Simulation summary

formula; symmetry; system; theory; remark; result; lab value
Pt₄MgCa₂Si₃; P4̄m2; neutral Si-on-Pt antisite defect (Si_Pt) (site 2 of 3), supercell of 30 atoms; r2SCAN+rVV10; -; D(E) averaged from about 0.4 eV below to about 0.4 eV above EF 0.441 states/eV per atom; -
InPd₁₄Mg; P4/mmm; neutral O interstitial (Oᵢ), supercell of 32 atoms; HSE06; -; D(E) averaged from about 0.4 eV below to about 0.4 eV above EF 0.791 states/eV per atom; -
hexagonal TiBaO₃; -; Sb substituting for Ti (Sb_Ti) (site 1 of 2), substituted fraction x = 1/6; r²SCAN; doubtful; "net spin magnetic moment per cell 1 μ_B; max. atomic spin moment ms 0.410 μ_B"; -
BaRbBr₃; Pmmn; Cs substituting for Rb (Cs_Rb), substituted fraction x = 1/6; HSE06; -; ΔE_sub -0.15 eV; -
ZnCuRhHf(1 1 0) surface; F4̄3m; 8.7 Å thick film; r²SCAN; -; workfunction 4.43 eV; -
MoVS₂Se₂; Cm; -; HSE06+D3(BJ); -; magnetic moment per atom 0.17 μ_B/atom; -
RuNb₂(0 0 1) surface; I4/mmm; 19.1 Å thick film; optB88-vdW; -; workfunction 4.24 eV; -
GaPdCoTi; F4̄3m; -; r2SCAN-L; -; "D(E) averaged from about 0.4 eV below to about 0.4 eV above EF 0.548 states/eV per atom; spin polarization ratio near the Fermi energy 0.27 %; max. atomic spin moment ms 1.363 μ_B"; -
Ga₂AlZn₃Au₃Ti₃; P1̄; -; r²SCAN; -; volume 15.6 Å^3/atom; -
In₄PtSc₅; P4/mmm; -; PBEsol; -; calculated bandgap energy 0.00 eV; -
TiO₂; Pnma; -; Buckingham (force field); doubtful: it relaxed to a cell whose proportions differ from the given one's by over 8%; volume 17.2 Å^3/atom; TiO2 (P42/mnm): volume = 10.39 Å³/atom (300 K, diffraction)
Hf2CoCuGe2; P3m1; (11-20) surface, 6.1 Å film; r²SCAN; -; surface energy per unit area 2.05 J m⁻²; -
double perovskite WMnCa₂O₆; -; -; PBEsol; not the ground state; max. atomic spin moment ms 4.082 μ_B; ordered moment = 4.91 μB (for Mn, 1.9 K, neutron powder diffraction)
ordered Cd₀.₅Zn₀.₅Se₀.₇₅Te₀.₂₅; Pm; P substituting for Se (P_Se) (site 5 of 6), substituted fraction x = 1/12; LDA; doubtful: the moment doesn't fit the electron count, so bands are partly filled on this k-mesh; "net spin magnetic moment per cell 0.538 μ_B; max. atomic spin moment ms 0.223 μ_B"; -
TaWMo; -; (100) film, about 13 Å thick, with Co for the outermost Mo; PBEsol; -; "average distance from each atom to its closest neighbor 2.644 Å; height difference Δz between the highest and lowest atoms 10.85 Å; nearest-neighbour separation between a substitutional atom and the host film 2.483 Å"; -
Zn₈MoTa₃; P3m1; -; r²SCAN; -; "unit-cell edge length a 4.975 Å; lattice constant c 8.011 Å"; -